Computed values

At the PBE0@PBE level, ordered Mg0.25Cd0.5Zn0.25Te (Cm) shows a computed bandgap energy of 2.43 eV.
According to HSE06, an atomically thin sheet of Bi3SbSe3Te3 (Cm) (2 monolayers) has a computed bandgap energy of 0.89 eV.
At the PBEsol level, LaScTaNbO8 (I-4) shows a computed bandgap energy of 3.55 eV.
According to PBE0@PBE, Rb8SnGeS8 (F-43m) has a computed bandgap energy of 3.90 eV.
According to PBE, the (10-10) facet of TlBiTe2 (thallium bismuth ditelluride) (R-3m) (thickness t = 6.6 Å) (remark: doubtful: the gap is so narrow that the bands may be crossed or inverted) has a computed bandgap energy of 0.14 eV.
In experiments on HfS3 (P21/m), the optical gap is 2.8 eV (ZrSe3 type, optical absorption). At the PBE0@PBE level, HfS3 (hafnium trisulphide) (P21/m) shows a computed bandgap energy of 2.69 eV.
When WS2 (R3m) is measured, the optical gap is 2.07 eV (3R). According to HSE06@PBE, 3R-WS2 (R3m) has a computed bandgap energy of 1.35 eV.
In experiments on MgB2 (phase not stated), the band gap is 0 eV (a metal, no gap). At the optB88-vdW level, MgB2 (magnesium diboride) (Cmmm) shows a computed bandgap energy of 0.00 eV.
At the HSE06+D3(BJ)-ATM level, the (100) facet of tetragonal lanthanum oxide chloride (P4/nmm) (thickness t = 12.4 Å) shows a computed bandgap energy of 5.45 eV.
According to r2SCAN, ordered Mg0.25Cd0.5Zn0.25O (Pmmm) has a computed bandgap energy of 0.59 eV.
At the HSE06 level, a thin (110)-oriented layer of PbS (lead monosulfide) (~8 Å thick, outermost Pb replaced by Sn) shows a computed bandgap energy of 1.70 eV.
At the PBE level, W3S4Se2 (Cm) shows a computed bandgap energy of 0.88 eV.
At the r2SCAN level, the magnesium zinc cadmium oxide Mg2Zn3CdO6 (Cm) shows a computed bandgap energy of 1.52 eV.
At the rev-vdW-DF2 level, the zinc bismuth telluride ZnBi2Te4 (R-3m) (remark: doubtful: the gap is so narrow that the bands may be crossed or inverted) shows a computed bandgap energy of 0.02 eV.
According to HSE06@PBE, the (100) surface of RbGaF4 (I-4m2) (11.1 Å film) has a computed bandgap energy of 7.37 eV.
At the PBE0 level, ordered YAl1.5In0.5N3 (C2/m) shows a computed bandgap energy of 3.25 eV.
Experiment gives bulk GaP (zincblende, F-43m) a band gap of 2.3 eV (300 K). According to PBE+D4, the (110) facet of cubic gallium monophosphide (thickness t = 3.8 Å) has a computed bandgap energy of 1.82 eV.
As measured, bulk CdIn2Se4 (α, P-42m) has a band gap of 1.55 eV (indirect, photoconductivity). According to PBEsol, the (101) facet of CdIn2Se4 (cadmium indium selenide) (I-42m) (thickness t = 10.6 Å) has a computed bandgap energy of 0.95 eV.
According to PW91, the (010) facet of ordered W0.5Mo0.5Ge0.5Si1.5 (Amm2) (thickness t = 6.9 Å) has a computed bandgap energy of 0.00 eV.
According to PBE+D3, the (010) surface of Ga3PAs2 (Imm2) (17.8 Å film) has a computed bandgap energy of 0.99 eV.
At the HSE06@PBE level, the (11-20) surface of Zn2SSe (R3m) (4.0 Å film) shows a computed bandgap energy of 3.65 eV.
According to PBE, Si5GeN8 (R-3m) has a computed bandgap energy of 2.39 eV.
When Si0.5Ge0.5 (alloy, amorphous) is measured, the optical gap is 1.45 eV (film, hydrogenated a-Si,Ge:H, about 50 at.% Ge, glow discharge, Tauc plot). According to PBEsol, the (11-20) facet of ordered Si0.5Ge0.5 (P-3m1) (H-terminated 5.9 Å slab) has a computed bandgap energy of 1.86 eV.
At the PBE level, the (100) facet of Cu-Zn compound Cu2Zn (C2/m) (thickness t = 3.9 Å) shows a computed bandgap energy of 0.00 eV.
When Al0.5In0.5P (alloy, F-43m) is measured, the smallest direct gap is 2.69 eV (film, 5 K). According to HSE06@PBE, the (11-20) surface of CuPt-ordered InAlP2 (R3m) (4.1 Å film) has a computed bandgap energy of 2.81 eV.
At the r2SCAN level, the (11-20) facet of GaInNAs (R3m) (thickness t = 3.6 Å) shows a computed bandgap energy of 1.68 eV.
In the lab, bulk MoP (P-6m2) shows a band gap of 0 eV (a metal, no gap). At the PW91 level, the (10-10) facet of MoP (molybdenum monophosphide) (P63/mmc) (thickness t = 5.5 Å) shows a computed bandgap energy of 0.00 eV.
At the HSE06@PBE level, ordered BiSbS1.5Te1.5 (Cm) shows a computed bandgap energy of 0.54 eV.
At the PBEsol level, NiAs-type titanium monosulphide shows a computed bandgap energy of 0.00 eV.
At the HSE06@PBE level, a thin (110)-oriented layer of ordered K0.5Na0.5H (≈10-Å-thick layer, film plane {100} in the underlying cubic frame, outermost K exchanged for Tl) shows a computed bandgap energy of 2.19 eV.
According to revTPSS, the (010) surface of SnSiO4 (Cmmm) (16.1 Å film) has a computed bandgap energy of 1.63 eV.
At the PBE+D3 level, the (0001) facet of phenacite-type trigermanium tetranitride (thickness t = 7.8 Å) shows a computed bandgap energy of 0.65 eV.